In4AlAs5 (I-4m2, No. 119) | DFT-PBEsol | cell volume per atom: 27.1 Å^3/atom
SrIr2O6 (P-31m, No. 162), +5.4% shear, axes [11-20] and [1-100] | DFT-PBEsol | nearest-neighbor distance averaged over all atoms: 2.004 Å | min. Ir–1NN distance: 1.939 Å | largest Ir–ligand distance in the first coordination shell: 1.961 Å
LaY3Se8 (Cm) | DFT-PBEsol | mean La–neighbor distance (8 nearest neighbors): 3.160 Å | mean Y–neighbor distance (8 nearest neighbors): 3.080 Å
MgHgS2 (R3m, No. 160) | PET-OMAD-S (machine-learned potential) (remark: without LO-TO splitting) | highest phonon wavenumber at q = 0 (without LO–TO splitting): 327 cm⁻¹
Mo4STe7 (P3m1, No. 156) | rVV10 | lowest q = 0 optical phonon frequency ν_opt (minus sign if imaginary): 15.13 cm⁻¹
Sc3Zn2Ga (P-3m1), +1.6% biaxial strain in the (0001) plane | DFT-r2SCAN | density of electronic states g(E) within roughly 0.2 eV on either side of the Fermi level: 0.690 states/eV per atom | strain energy per atom: 5.973 meV per atom | average in-plane stress (tensile positive): 3.175 GPa
Zr5Co (P4/mmm), +3% shear strain between [100] and [001] | PET-OMat-S (machine-learned potential) (remark: without LO-TO splitting) | highest phonon wavenumber at q = 0 (without LO–TO splitting): 189 cm⁻¹
Ta4CuNiAl4 (Amm2, No. 38) | HSE12 | computed bandgap energy: 0.00 eV
Zr2Te (P63/mmc, No. 194) | DFT (LDA) (remark: without LO-TO splitting) | highest phonon wavenumber at q = 0 (without LO–TO splitting): 241 cm⁻¹
AgNi2AlO4 (I-42m, No. 121), (110) biaxial strain, ε = +1.2% | r²SCAN+rVV10 | cell volume per atom: 11.5 Å^3/atom
ZrCuPdAl (F-43m, No. 216) | MS1 (remark: doubtful: it includes the strain energy of another functional's geometry) | E_form: -0.69 eV atom⁻¹
Ba3OS2 (P-3m1) | DFT-HSE06 | computed Eg (direct): 3.228 eV
TaSi2CGe2 (Imm2, No. 44) | DFT-r2SCAN | lowest q = 0 optical phonon frequency ν_opt (minus sign if imaginary): 28.71 cm⁻¹
polar orthorhombic HfO2 (Pca21, No. 29), (001) biaxial strain, ε = -3% | DFT-PBEsol | cell volume per atom: 10.6 Å^3/atom [measured: unstrained HfO2 (P21/c): volume = 11.53 Å³/atom (diffraction)]
LaAg2Au2In (Imm2) | DFT-HSE06 (remark: doubtful: the cell and its end members may not have kept one structure) | excess enthalpy over a mechanical mixture of F-43m LaAg4In and F-43m LaAu4In: -27.75 meV per atom
YZrTaO6 (P42nm, No. 102) | SevenNet-l3i5 (machine-learned potential) | E_form: -3.22 eV atom⁻¹